Calculated properties

## Li8Bi2PdO10 (C2/m)
r2SCAN results
volume: 10.3 Å^3/atom
experimental value: volume 10.37 Å³/atom (diffraction)

## double perovskite IrCeSr2O6
r2SCAN results
volume: 14.1 Å^3/atom
experimental value: volume 14.07 Å³/atom (diffraction)

## HoAsO4 (I41/amd)
r2SCAN results
volume: 12.9 Å^3/atom

## CsCaPS4 (P21/m)
r²SCAN+rVV10 results
volume: 26.7 Å^3/atom